Calculated properties

At the r²SCAN+rVV10 level, the Nb-Fe-Au compound NbFe₄Au (F4̄3m) shows a volume of 13.4 Å³/atom. According to LDA, GaSCl (P2₁/m) has a volume of 22.2 Å³/atom. According to PBEsol, yttrium hafnium germanide (YHfGe) (P4/nmm) has a volume of 22.1 Å³/atom. According to GAM, the Zr-Pd-Au compound ZrPd₂Au (Fmmm) has a volume of 17.5 Å³/atom. As measured, GeO2 (P3121) has a volume of 13.54 Å³/atom (298 K, diffraction). At the SevenNet-0 (machine-learned potential) level, hexagonal GeO₂ shows a volume of 14.3 Å³/atom. At the MACE-MPA-0 (machine-learned potential) level, NaHf2N3 (P-3m1) shows a volume of 12.7 Å³/atom. At the HSE06 level, Cs2Sn2Br4ClI (Amm2) shows a volume of 41.1 Å³/atom. Measurements on CsAu (Pm-3m) find a volume of 38.60 Å³/atom (293 K, diffraction). According to PBEsol, the Cs-Au compound CsAu (Fm3̄m) has a volume of 44.9 Å³/atom. According to LDA, Sn₃Ge₈Si (P3m1) has a volume of 24.3 Å³/atom. Experimentally, TiNi3 (P63/mmc) has a volume of 11.67 Å³/atom (diffraction). According to EAM (force field), the Ti-Ni compound TiNi₃ (Fmmm) has a volume of 12.2 Å³/atom. Experiment gives AgAlTe2 (I-42d) a volume of 29.31 Å³/atom (diffraction). According to PET-OMat-S (machine-learned potential), AgAlTe2 (P-4m2) has a volume of 31.5 Å³/atom. At the r2SCAN level, Pb₅ZnS₅Te (Cm) shows a volume of 27.9 Å³/atom. According to PBEsol, indium gallium nitride (InGaN₂) (R3m) (at 8 GPa) has a volume of 12.8 Å³/atom. According to PBEsol+U, BaHfV2O8 (P-3m1) has a volume of 16.4 Å³/atom. At the mBEEF level, CdMg₄S₂Se₃ (Imm2) shows a volume of 25.2 Å³/atom. At the SCAN level, MgAgCuIn (F-43m) shows a volume of 16.8 Å³/atom.